Simulation summary

ordered Hf₀.₅Zr₀.₅Si (P2₁/m), +0.5% biaxial strain in the (001) plane
functional: CHGNet 0.3.0 (machine-learned potential)
volume: 17.5 Å³ per atom

BaGeMn (P4/nmm), -2.4% biaxial strain in the (001) plane
functional: CHGNet 0.3.0 (machine-learned potential)
volume: 30.0 Å³ per atom
measured: unstrained BaGeMn (P4/nmm): volume 26.73 Å³/atom (diffraction)